| crystal | space group | case | theory | computed min. direct gap [eV] | measured |
|---|---|---|---|---|---|
| C5H6N2O4 | P-1, #2 | - | HSE06+D3 | 4.998 | - |
| C6N6Se3 | P21, #4 | at 2 GPa | MS0 | 0.885 | - |
| MgGeO3 | P21/m | - | r²SCAN+D3(BJ) | 4.000 | MgGeO3 (Pbca): optical gap 5.68 eV (polycrystal, 295 K, diffuse reflectance) |
| Mg2CdZnTe4 | Cm | - | DSH | 2.773 | - |
| Xe | Fm-3m | - | mTASK | 11.23 | Xe (solid, Fm-3m): band gap 9.28 eV (exciton absorption spectrum) |
| AgZnGaS3 | Cm | +1% biaxial strain in the (001) plane | DFT (LDA) | 0.599 | - |
| ZrTiS4 | P2/m, #10 | - | HLE17 | 0.773 | - |
| AlGeTe3 | P-31m, #162 | - | r²SCAN+rVV10 | 1.464 | - |